DFT results

compound	symmetry	case	functional	remark	result	measured
fluorite-type SrF$_2$	-	-	PBEsol	-	V/N 16.0 A^3/atom	volume = 16.26 Å³/atom (diffraction)
scheelite-type AgTcO$_4$	I4$_1$/a	+2% uniaxial strain along [001]	optB88-vdW	-	m$_h$* (harmonic average over directions) 2.142 m₀	-
PbGa$_4$Te$_7$	P$\bar{3}$m1	-3% biaxial strain in the (0001) plane	PBE+D3(BJ)	-	V/N 26.4 A^3/atom	-
ordered W$_{0.25}$Mo$_{0.75}$C	Pmm2	+1.6% biaxial strain in the (001) plane	SevenNet-0 (machine-learned potential)	-	V/N 10.7 A^3/atom	-
Zr$_4$Al$_2$CN	P312	-	PET-OMat-S (machine-learned potential)	-	G$_{Hill}$ 84.62 GPa; E$_{VRH}$ 206.9 GPa; highest zone-center phonon frequency of the computed cell 580.2 cm⁻¹; total-energy difference E − E(ordered P$\bar{3}$m1) -17.17 meV atom⁻¹	-
HfGeO$_4$	Cmmm	-	PW91	-	electron effective mass m* 0.34 m₀	-
L10 NiPt	P4/mmm	spins alternating (110) planes	RPBE	-	electronic DOS in a window of about ±0.4 eV centered on the Fermi energy 1.681 states/eV per atom; largest local spin magnetic moment μ$_{spin}$ 0.617 μ_B; total energy relative to the FM-initialised calculation 42.67 meV per Ni atom	Ni0.5Pt0.5 (alloy, Fm-3m): ordered moment = 0.28 μB (for Ni, magnetic diffuse neutron scattering)
B$_3$P$_2$N	-	2D sheet	RPBE	-	E$_{vac}$ − E$_{VBM}$ 4.38 eV	-
ordered GeS$_{0.5}$Se$_{0.5}$	R$\bar{3}$m	-	PBE	doubtful: it includes the strain energy of another functional's geometry	E$_f$ -0.20 eV atom⁻¹	-
MnCoPdNi	Pmmm	-1% biaxial strain in the (100) plane	LDA	-	magnetic moment 1.35 Bohr magnetons per atom	-
MnSe	P6$_3$/mmc	+1.2% biaxial strain in the (11-20) plane	PBEsol	not the ground state	electronic DOS in a window of about ±0.2 eV centered on the Fermi energy 0.761 states/eV per atom; average Fermi velocity 3.824 10⁵ m/s; spin polarisation in the vicinity of the Fermi level -5.61 %; largest local spin magnetic moment μ$_{spin}$ 3.692 μ_B; E$_{strained}$ − E$_{unstrained}$ 0.676 meV atom⁻¹; average in-plane stress (tensile positive) 0.868 GPa	-
Y$_2$AlN$_3$	C2/m	-	PBE	-	E$_f$ -1.24 eV atom⁻¹	-
Cd$_2$Zn$_2$S$_3$Se	Cm	-	PBEsol	-	a 14.89 Å; lattice parameter b 3.995 Å; unit cell dimension c 6.921 Å; volumetric mass density 4.836 g/cc; average nearest-neighbour interatomic distance 2.386 Å; lattice parameter β (conventional cell) 117.7 deg	-
Te2As2S	C2/m	+2.4% biaxial strain in the (100) plane	PBE0@PBE	doubtful: the step to a band edge, which was taken from another method's bands, may not hold here	computed electronic band gap 1.02 eV	-
Fe$_2$CoPt	Amm2	+3% uniaxial strain along [001]	EAM (force field)	-	E$_{strained}$ − E$_{unstrained}$ 1.089 meV atom⁻¹; axial stress under uniaxial loading (tensile positive) -2.219 GPa	-
K2CaC2O6	R-3m	-1.5% biaxial strain in the (0001) plane	PBE+D3	doubtful	m$_h$* (harmonic average over directions) 2.219 m₀	-
AgIr$_3$Ni$_2$	P3m1	on the lattice of RuIr3Ni2	PBEsol	doubtful: the run may have ended in a false, metastable or unconverged electronic or spin state	electronic DOS in a window of about ±0.2 eV centered on the Fermi energy 1.332 states/eV per atom; largest local spin magnetic moment μ$_{spin}$ 0.020 μ_B; spin polarisation in the vicinity of the Fermi level 2.24 %	-
RuRe4	I4/mmm	at 3 GPa	LDA (VWN)	-	electronic DOS in a window of about ±0.2 eV centered on the Fermi energy 0.970 states/eV per atom	-
cubic BaSnO$_3$	Pm$\bar{3}$m	-0.5% uniaxial strain along [001]	PBEsol	-	computed direct gap E$_g$,dir 1.340 eV	unstrained BaSnO3 (cubic perovskite, Pm-3m): smallest direct gap = 3.1 eV (single crystal, optical transmission)
Cd$_3$ZnS$_2$Se$_2$	Cmm2	-	r2SCAN	without LO-TO splitting	highest-frequency Γ mode without LO–TO splitting 277 cm⁻¹	-
Pb$_2$HfTiO$_6$	R3m	+1.5% biaxial strain in the (11-20) plane, other dimensions held	PET-OMat-S (machine-learned potential)	-	E$_{strained}$ − E$_{unstrained}$ 4.695 meV atom⁻¹; average in-plane stress (tensile positive) 3.465 GPa	-
ZrN	P6$_3$/mmc	-2% uniaxial strain along [1-100]	r2SCAN	-	V/N 11.9 A^3/atom	unstrained ZrN (Fm-3m): volume = 11.99 Å³/atom (diffraction)
normal spinel MgGa$_2$O$_4$	-	-3% biaxial strain in the (001) plane, other dimensions held	HSE06@PBE	-	computed electronic band gap 5.50 eV	-
W2CuAl5	P4/mmm	-	PBEsol	-	V/N 14.5 A^3/atom	-
Mn$_6$GaBi	P$\bar{6}$m2	+1.6% uniaxial strain along [0001]	PBE	-	computed electronic band gap 0.00 eV	-
ordered Ge$_{0.25}$Si$_{0.75}$	R3m	+2.4% biaxial strain in the (0001) plane, other dimensions held	PBE0	-	computed electronic band gap 1.69 eV	-
Mo$_2$Co	Fm$\bar{3}$m	at 3 GPa	LDA	-	a 5.611 Å; volumetric mass density 9.433 g/cc; average nearest-neighbour interatomic distance 2.429 Å; min. Mo–1NN distance 2.429 Å; maximum first-shell bond length around molybdenum 2.429 Å; volume strain ε$_V$ -1.200 %	-
FeB-type TiB	-	-	MS2	-	electronic DOS in a window of about ±0.2 eV centered on the Fermi energy 0.448 states/eV per atom	-
Cd$_2$PI	P3m1	-	rev-vdW-DF2	without LO-TO splitting	highest-frequency Γ mode without LO–TO splitting 290 cm⁻¹	-
La$_3$AlC	Pm$\bar{3}$m	-1.5% biaxial strain in the (001) plane	r2SCAN	-	computed electronic band gap 0.00 eV	-
Ge$_2$C	Imm2	-	SCAN	-	electronic DOS in a window of about ±0.2 eV centered on the Fermi energy 0.038 states/eV per atom	-
Ti$_3$Mo$_3$Co$_7$	R3m	-	MACE-MPA-0 (machine-learned potential)	-	C$_{44}$ 54.53 GPa	-